Simulation summary

The (10-10) surface of Co3Zn in R-3m (4.3 Å film) was studied in PBEsol, where its avg. NN distance r_NN equals 2.363 Å, its z_max − z_min of the slab's atomic positions equals 3.843 Å and its smallest interatomic separation equals 2.279 Å.

The (10-10) surface of hexagonal IrScSn in No. 189 (6.5-Å-thick slab) was studied in r²SCAN+D3(BJ), where its E_vac − E_F equals 3.92 eV.

In experiments on O2SrZn (Pnma), the band gap is 3.95 eV (nanostructure, optical absorption edge). Within r²SCAN, orthorhombic O2SrZn in No. 62 is found to have a calculated E_g^dir of 2.778 eV.

The point defect Sn_Ni in D019 InNi3 (sublattice concentration 1/18) was studied in PBEsol (remark: doubtful), where its total spin moment per cell equals 0.000 μ_B.

The point defect W_Pt in tetragonal MnPt in No. 123 (sublattice concentration 1/16) was studied in PBEsol, where its total spin moment per cell equals 0.000 μ_B.

TiTcPtAl in F-43m was studied in TASK, where its calculated largest energy gap near the Fermi level equals 0.324 eV and its calculated electronic gap between occupied and empty levels equals 0.324 eV.

Within PBEsol, the neutral point defect Ir_Si in rhombohedral Ca2Ir3Si in No. 166 (calculated in a cell of 24 atoms) is found to have an average DOS within approximately ±0.4 eV of the Fermi level of 0.664 states/eV per atom.

The point defect Fe_Zn (4-fold site) in tetragonal O4TiZn2 (sublattice concentration 1/8) was studied in PBEsol+DMFT, where its maximum PM-phase persistent d-shell moment equals 3.841 μ_B and its largest unscreened (instantaneous) d-shell local moment equals 3.866 μ_B.

The neutral point defect V_Pd (4-fold site) in tetragonal GaPd2SiSr in No. 129 (40-atom supercell, referenced to the pure elements) was studied in MACE-MPA-0 (machine-learned potential), where its formation energy equals 2.02 eV.

Rb3Li3ZnCd2S6 in F222 was studied in PET-MAD-S 1.6 (machine-learned potential), where its Voigt–Reuss–Hill shear modulus equals 15.39 GPa, its VRH Young's modulus equals 39.01 GPa, its highest phonon frequency at q = 0 for the cell used in the calculation equals 404.5 1/cm, its ΔE_mix vs. I-4m2 RbLiCdS2 and I-4m2 RbLiZnS2 equals -2.675 meV per atom, its Poisson's ratio from the Hill-averaged bulk and shear moduli equals 0.267 and its v_L (polycrystal) equals 3.682 km s⁻¹.

Within PBEsol, the (110) surface of TiNb2C2 in C2/c (4.4 Å film) is found to have an E_vac − E_F of 3.30 eV.

Within SevenNet-0 (machine-learned potential), monoclinic Ba2O6SrTa in No. 12 (remark: without LO-TO splitting) is found to have a top zone-centre optical mode of 696 1/cm.

tetragonal In4PtSc5 in No. 123 was studied in PBEsol, where its bulk elastic modulus equals 81 GPa.

Within evGW@r²SCAN, the neutral point defect Te_i in orthorhombic Cd6SSe2Te3 in No. 25 (calculated in a cell of 24 atoms) is found to have a calculated largest energy gap near the Fermi level of 1.286 eV and a calculated electronic gap between occupied and empty levels of 1.286 eV.

A sheet of As in P-3m1 (2 layers) was studied in r²SCAN+D4, where its IP equals 5.29 eV.

The (10-10) surface of BeZn2STe2 in P63mc (6.9 Å film) was studied in SOGGA, where its conduction band minimum below the vacuum level equals 3.46 eV.

The (100) surface of MgInAl in P4/nmm (7.7 Å film) was studied in HSE12s, where its E_vac − E_F equals 3.80 eV.

trigonal Al6Cu2Mo in No. 164 was studied in mBEEF, where its average DOS within approximately ±0.4 eV of the Fermi level equals 0.384 states/eV per atom.

The neutral point defect V_Cu in hexagonal AlCaCu2 in No. 194 (32-atom supercell, referenced to the pure elements) was studied in r²SCAN, where its formation energy equals 0.97 eV.

Within r²SCAN, Ge9C in Cm is found to have a smallest interatomic separation of 2.012 Å.

Within r²SCAN, the (010) surface of monoclinic AgGaS3Zn in No. 8 (7.6-Å-thick slab) is found to have an IP of 6.20 eV.

Experiment gives Cu2GeHgS4 (Pmn21) a band gap of 1.6 eV (high-temperature orthorhombic). wurtzite-stannite Cu2GeHgS4 in No. 31 was studied in r²SCANh+SOC, where its calculated largest energy gap near the Fermi level equals 1.066 eV and its calculated electronic gap between occupied and empty levels equals 1.066 eV.

Within r²SCAN, the point defect Pd_Pt (next to 12 Pt) in cubic CuPt7 in No. 225 (sublattice concentration 1/28) is found to have a unit-cell edge length a of 7.802 Å, an avg. dopant–NN distance (12 neighbors) of 2.756 Å and a relative change in volume per atom of -0.122 %.

Within PET-OMat-S (machine-learned potential), trigonal Co3MoRu6 in No. 156 is found to have a bulk elastic modulus of 240 GPa.